{"compound": "CaCo2Ge2", "space_group": "I4/mmm", "method": "DFT-PBEsol", "density of electronic states g(E) within roughly 0.2 eV on either side of the Fermi level [states/eV per atom]": 0.447, "isotropically averaged Drude plasma energy [eV]": 3.763, "ωp (basal plane) [eV]": 3.317, "Drude plasma energy ħω_p along the c axis [eV]": 4.526, "orientation-averaged ρλ product [10⁻¹⁶ Ω m²]": 16.72, "ρ0λ within the basal plane [10⁻¹⁶ Ω m²]": 19.29}
{"compound": "Zr3Sn", "space_group": "Pm-3m", "method": "DFT (LDA)", "cell volume per atom [Å3/atom]": 20.9, "experiment": "Zr3Sn (Pm-3n): volume = 22.31 Å³/atom (diffraction)"}
{"compound": "CuIn", "space_group": "P63/mmc", "system": "+3% uniaxial strain along [1-100]", "method": "DFT-PBEsol", "remark": "doubtful: the k-mesh, or the interpolation on it, may be too coarse; without LO-TO splitting", "highest optical phonon frequency at Γ [cm⁻¹]": 248}
{"compound": "Sc2SnN3", "space_group": "Immm", "method": "DFT-HSE06", "K0 [GPa]": 178}
{"compound": "Ca2Ag3La", "space_group": "P4/mmm", "method": "SCAN+rVV10", "density of electronic states g(E) within roughly 0.2 eV on either side of the Fermi level [states/eV per atom]": 0.765}
{"compound": "MgSn3O4", "space_group": "Cmcm", "method": "DFT-PBEsol", "cell volume per atom [Å3/atom]": 16.8}
{"compound": "Ba2GaO3Br", "space_group": "P4/nmm", "method": "r²SCAN+D3(BJ)", "heat of formation [eV/atom]": -2.65}
{"compound": "Sc3GeSe2", "space_group": "Immm", "system": "-3% uniaxial strain along [100]", "method": "HSE12", "calculated VBM–CBM gap [eV]": 0.00}
{"compound": "B4P2AsSb", "space_group": "Amm2", "method": "DFT-PBEsol", "heat of formation [eV/atom]": -0.03}
{"compound": "LiRhIn2", "space_group": "Fm-3m", "method": "DFT-HSE06", "density of electronic states g(E) within roughly 0.2 eV on either side of the Fermi level [states/eV per atom]": 0.298, "mean Fermi velocity ⟨vF⟩ [10⁵ m/s]": 11.12}
{"compound": "La2OTeS", "space_group": "Ima2", "method": "DFT-PBEsol", "hole effective mass (harmonic mean over directions) [m_e]": 0.600, "Voigt–Reuss–Hill shear modulus [GPa]": 20.49, "modulus of elasticity (Hill average) [GPa]": 56.06, "ω_max(Γ) of the simulation cell [cm⁻¹]": 442.5, "alloy formation enthalpy from the Ibam parent compounds La2OS2 and La2OTe2 [meV/atom]": 59.43, "polycrystalline Poisson's ratio ν (Hill average)": 0.368}
{"compound": "Mo3WC4", "space_group": "Cm", "method": "DFT-HSE06", "heat of formation [eV/atom]": 0.32}
{"compound": "FeRhNi", "space_group": "I4mm", "method": "DFT-PBEsol", "cell volume per atom [Å3/atom]": 11.8}
{"compound": "Mg4SSe3", "space_group": "Pm-3m", "system": "uniaxial strain ε = -1% along [001]", "method": "PET-OMat-S (machine-learned potential)", "cell volume per atom [Å3/atom]": 20.1}
{"compound": "Mg3Cd3Se5Te", "space_group": "P3m1", "method": "DD-RSH-CAM", "calculated lowest direct bandgap [eV]": 1.887}
{"compound": "BaRh3B2", "space_group": "P6/mmm", "method": "DFT-PBEsol", "K0 [GPa]": 195}
{"compound": "AsNO", "space_group": "Cc", "system": "on the lattice of PNO", "method": "DFT-HSE06", "calculated lowest direct bandgap [eV]": 5.061}
{"compound": "Ag3LiS2", "space_group": "R-3m", "method": "DFT-HSE06", "calculated VBM–CBM gap [eV]": 3.13}
{"compound": "LaCoAl5", "space_group": "P4/mmm", "system": "at 1.5 GPa", "method": "DFT-r2SCAN", "density of electronic states g(E) within roughly 0.2 eV on either side of the Fermi level [states/eV per atom]": 0.252}
{"compound": "NaLi4NBr2", "space_group": "R-3m", "method": "TASK", "remark": "doubtful", "electron effective mass m* [m_e]": 0.49}
{"compound": "Ba2NI", "space_group": "R-3m", "method": "DFT-r2SCAN", "electron effective mass m* [m_e]": 0.55}
{"compound": "CoPb2", "space_group": "I4/mcm", "method": "WC", "density of electronic states g(E) within roughly 0.4 eV on either side of the Fermi level [states/eV per atom]": 0.973}
{"compound": "D03 Fe3Ge", "system": "+3% equibiaxial strain in (110), other strain components zero", "method": "MACE-MPA-0 (machine-learned potential)", "ΔE vs. the undeformed cell [meV/atom]": 26.25, "average in-plane stress (σxx + σyy)/2 (tensile > 0) [GPa]": 10.74}
{"compound": "BaCa8As6", "space_group": "R-3", "method": "DFT-HSE06", "calculated VBM–CBM gap [eV]": 1.98}
{"compound": "BaLaF5", "space_group": "C2/c", "method": "DFT-HSE06", "lowest zone-center optical phonon frequency (negative if imaginary) [cm⁻¹]": 11.54}
{"compound": "AlB2-type NbB2", "space_group": "P6/mmm", "method": "DFT (LDA)", "lowest zone-center optical phonon frequency (negative if imaginary) [cm⁻¹]": 438.2}
{"compound": "Ta2Ru3In", "space_group": "P4/mmm", "method": "DFT-r2SCAN", "ρλ along the c-axis [10⁻¹⁶ Ω m²]": 242.0}
{"compound": "NiAu2CuSn2", "space_group": "Immm", "system": "uniaxial strain ε = +0.75% along [001]", "method": "DFT-r2SCAN", "density of electronic states g(E) within roughly 0.2 eV on either side of the Fermi level [states/eV per atom]": 0.408, "ΔE vs. the undeformed cell [meV/atom]": 0.349, "uniaxial stress (tension positive) [GPa]": 0.884}
{"compound": "RbMg2BO3Br2", "space_group": "R32", "method": "DFT-PBEsol", "lowest zone-center optical phonon frequency (negative if imaginary) [cm⁻¹]": 34.21, "relative permittivity εr (electronic contribution, averaged over directions)": 2.421, "orientationally averaged refractive index in the long-wavelength limit": 1.556, "ne − no": 0.002}
{"compound": "SrAgSi3", "space_group": "I4mm", "system": "+2.4% equibiaxial strain in (110), other strain components zero", "method": "r²SCAN+D3(BJ)", "density of electronic states g(E) within roughly 0.2 eV on either side of the Fermi level [states/eV per atom]": 0.220, "ΔE vs. the undeformed cell [meV/atom]": 12.00, "average in-plane stress (σxx + σyy)/2 (tensile > 0) [GPa]": 3.916}
{"compound": "SrMgAsBr", "space_group": "P4/nmm", "system": "at the lattice parameters of BaMgAsBr", "method": "DFT-HSE06", "calculated lowest direct bandgap [eV]": 1.937}
{"compound": "ScGaAl2N4", "space_group": "P3m1", "method": "DFT-PBEsol", "heat of formation [eV/atom]": -1.29}